Computed values

orthorhombic barium peroxide [Cmcm, no. 63] / HSE (remark: doubtful: it relaxed to a cell whose proportions differ from the given one's by over 8%) / volume: 20.8 Å³ per atom [expt.: BaO2 (I4/mmm): volume = 16.33 Å³/atom (diffraction)]